Q: What does PBEsol+DMFT give for Ni₉Co₂Cr (P4/mmm)?
A: The computed E_gap is 0.00 eV.

Task: estimate the rSCAN result for Pt₃Fe (P4/mmm) (remark: not the ground state).
Answer: volume per atom 14.6 Å^3/atom
Experimentally, Pt3Fe (Pm-3m) has a volume of 14.42 Å³/atom (diffraction).

Q: What does HSE06 give for SnIrHf (P6̄2m)?
A: The computed E_gap is 0.00 eV.

Task: estimate the HSE06 result for Mg₅TiZr₄ (P4/mmm) ((001) in-plane biaxial strain of +2%).
Answer: computed E_gap 0.00 eV